Task: estimate the HSE06+D3 result for Mg2Sc2S3Te2 (P-3m1).
Answer: volume 26.1 Å³/atom

Q: What does DFT-PBEsol give for ordered Hf0.5Zr0.5Si (P4/mmm, no. 123) (+2% axial strain in the [100] direction)?
A: The lowest optical phonon at the zone centre (negative if imaginary) is 90.89 cm⁻¹.

Q: What does optB88-vdW give for Ag4Co (Ibam, no. 72) (+1.5% strain along the [100] axis, no transverse cell relaxation)?
A: The net moment is 0.31 μB/atom.

Q: What does PET-OMat-S (machine-learned potential) give for CuCo2Sn2 (Pmma, no. 51)?
A: The volume is 15.6 Å³/atom.

Task: estimate the rSCAN result for CsCdCoH6 (P312, no. 149).
Answer: theoretical band gap 2.24 eV

Q: What does DFT-PBEsol give for A-type Gd2O3?
A: The volume is 13.9 Å³/atom.
In experiments on Gd2O3 (Ia-3), the volume is 15.80 Å³/atom (293 K, diffraction).

Task: estimate the DFT-r2SCAN result for wurtzite MgS (P63mc) (started as wurtzite).
Answer: energy of formation -1.67 eV/atom
In the lab, MgS (Fm-3m) shows a formation enthalpy of -346 kJ/mol, or -1.793 eV/atom (298.15 K).

Q: What does SOGGA give for Mn2TiS4 (Cm, no. 8) (biaxial ε_∥ = +1.6%, (001) plane)?
A: The density of states within about 0.2 eV of the Fermi level is 0.628 states/eV per atom, the spin polarisation near the Fermi level is -1.13 % and the largest spin moment on one atom is 4.041 μB.

Q: What does HSE06+D3 give for CH3SiNO (Pnma, no. 62) (biaxial ε_∥ = -1%, (001) plane)?
A: The lattice constant a is 7.858 Å, the lattice constant b is 6.515 Å, the lattice constant c is 7.120 Å, the density is 1.333 g/cm³, the mean distance to the nearest neighbour is 1.348 Å and the shortest distance from N to its first shell of neighbours is 1.191 Å.
In the lab, CH3SiNO (Pnma) shows a = 7.96, b = 6.52, c = 7.1 Å (single crystal, 138 K, single-crystal X-ray diffraction, on the paper's own axes).

Q: What does DFT-r2SCAN give for As3N5 (C2/c, no. 15)?
A: The mean electron mass is 0.34 m_e.

Task: estimate the r2SCANh result for scheelite-type ZrGeO4.
Answer: theoretical band gap 5.57 eV

Q: What does DFT-r2SCAN give for Ba2CoPtN (P4/mmm) (on the lattice of Ca2CoPtN) (remark: doubtful)?
A: The largest spin moment on one atom is 0.130 μB.

Task: estimate the DFT-r2SCAN result for W2B (I4/mcm) (+3.6% shear strain between [001] and [100]).
Answer: density of states within about 0.2 eV of the Fermi level 0.517 states/eV per atom, energy relative to the unstrained cell 8.292 meV/atom and shear stress 6.015 GPa

Task: estimate the MACE-MPA-0 (machine-learned potential) result for Mn2Au3 (I4/mmm, no. 139).
Answer: elastic constant C44 54.59 GPa and Poisson's ratio (Hill average) 0.376

Q: What does r2SCAN+rVV10 give for C4H12F4O2S2Ge2 (P-1) (at 4.5 GPa)?
A: The lattice constant a is 4.935 Å, the lattice constant b is 7.335 Å, the lattice constant c is 7.128 Å, the density is 2.697 g/cm³, the mean distance to the nearest neighbour is 1.327 Å and the mean distance from the Ge site to its 5 nearest neighbours is 2.207 Å.

Q: What does MS-B86bl give for RbIn2TiCl6 (R3, no. 146)?
A: The net moment is 0.10 μB/atom.

Q: What does rev-vdW-DF2 give for Hf2Sn3S4Se6 (P3m1, no. 156)?
A: The volume is 24.5 Å³/atom.

Q: What does DD-RSH-CAM give for coesite (SiO2) (-2.4% strain along the [001] axis, no transverse cell relaxation) (remark: doubtful: a label or description may not fit the structure that was computed)?
A: The theoretical band gap is 10.53 eV.
When unstrained SiO2 (amorphous, fused silica) is measured, the band gap is 9.0 eV (298 K).

Task: estimate the DFT-PBEsol result for Zr3Nb2Pt (Cmmm, no. 65).
Answer: theoretical band gap 0.00 eV

Q: What does DFT-PBEsol give for CsNaOsO4 (I-4, no. 82)?
A: The elastic constant C44 is 3.49 GPa, the Poisson's ratio (Hill average) is 0.352, the longitudinal speed of sound in a polycrystal is 2.362 km/s, the transverse speed of sound in a polycrystal is 1.128 km/s and the elastic Debye temperature is 132.8 K.

Task: estimate the TASK result for Cu2CdGeS2Se2 (C2, no. 5).
Answer: mean electron mass 0.15 m_e

Q: What does PBEsol+U give for Fe2P2O7 (P21/c, no. 14)?
A: The largest spin moment on one atom is 3.721 μB.

Task: estimate the DFT-PBEsol result for Nb5CN4 (R-3m) (remark: doubtful).
Answer: density of states within about 0.2 eV of the Fermi level 0.480 states/eV per atom

Q: What does rev-vdW-DF2 give for H8TiN2F6 (P-3m1, no. 164)?
A: The energy of formation is -1.73 eV/atom.